First-principles data

1. LaSe2 (C2/m), S substituting for Se (next to 4 La and 1 Se), 1 in 16: GGA-PBEsol theoretical widest band gap in the vicinity of the Fermi level 1.212 eV, theoretical ε(lowest unoccupied) − ε(highest occupied) 1.212 eV; vs measured: LaSe2 (P21/c): band gap = 1.06 eV (film, optical transmission)
2. Y3NiIn3Si2 (P31m), neutral Ni-on-In antisite, 27-atom cell, from the pure elements: PET-OMat-S (machine-learned potential) E_f 0.0 eV